Computed values

Compound; Space group; Method; Remark; Formation energy per atom [eV/atom]; expt.
K4CdSb2; R-3m; PET-MAD-S 1.6 (machine-learned potential); -; -0.6; -
RuP2; Immm; GGA-PBE; -; -0.2; -
TiNbSiGe; Cmm2; PET-OMAD-S (machine-learned potential); -; -0.5; -
YRu2Si2; I4/mmm; LAK; -; -0.9; -
Hf2Au; I4/mmm; GGA-PBE; doubtful: it includes the strain energy of another functional's geometry; -0.5; -
MoAl2; P6/mmm; PET-OMat-S (machine-learned potential); -; -0.1; -
beta-PbO2; P42/mnm; LDA; -; -1.2; formation enthalpy -0.9487 eV/atom (298 K)
Ti4CN3; Pm-3m; LDA; -; -1.9; -
ZrScNi4Si4; Cmmm; r²SCAN; doubtful: it includes the strain energy of another functional's geometry; -0.8; -
Ti4CN2; I4/mmm; r²SCAN; -; -1.5; -
sphalerite ZnSe; -; TPSS; doubtful: it includes the strain energy of another functional's geometry; -0.7; formation enthalpy -163 kJ/mol, or -0.8447 eV/atom (298 K)
delafossite LaCuO2; -; LDA; -; -2.6; -
TiPdSi; P4/nmm; PW91; doubtful: it includes the strain energy of another functional's geometry; -0.4; -
Ni3SnIn2; P-6m2; GGA-PBE; doubtful: it includes the strain energy of another functional's geometry; -0.2; -
LiPd7; Fm-3m; GGA-PBEsol; -; -0.2; -
InAl2N2Sb; I-4m2; GGA-PBEsol; -; -0.2; -
Pb2CdTe3; P-3m1; GGA-PBEsol; -; -0.3; -
MoTaNbC3; I4mm; GGA-PBEsol; -; -0.4; -
HfNbAl6; Cmmm; PET-OMAD-S (machine-learned potential); -; -0.4; -
Hf2TiC3; P-3m1; vdW-DF2; -; -1.0; -
Ti2PtAl; P3m1; PET-MAD-S 1.6 (machine-learned potential); -; -0.5; -
YGaN2; P3m1; LDA; -; -1.1; -
Rb2PbCl6; Fm-3m; GGA-PBEsol; -; -1.4; formation enthalpy -1293 kJ/mol (single crystal, 298 K)
TiTaIr2; P4/mmm; PET-OMat-S (machine-learned potential); -; -0.7; -
Li3In2; R-3m; r²SCAN; -; -0.4; formation enthalpy -130.5 kJ/mol, or -0.2705 eV/atom (298 K, solution calorimetry in liquid tin)
In2AlP3; I-4m2; PET-OMAD-S (machine-learned potential); -; -0.3; -
GaCu2; I4/mmm; PET-MAD-S 1.6 (machine-learned potential); -; -0.1; -
HgZn2SSe2; I-4m2; GGA-PBE; -; -0.6; -
antiperovskite La3InN; -; r²SCAN; -; -1.1; -
AuCuIn; F-43m; GGA-PBEsol; -; 0.0; -
B2 RhAl; -; PET-OMat-S (machine-learned potential); -; -1.1; formation enthalpy -212.7 kJ/mol (powder, direct synthesis calorimetry)
ZrTiN; P4/nmm; GGA-PBE; doubtful: it includes the strain energy of another functional's geometry; -1.2; -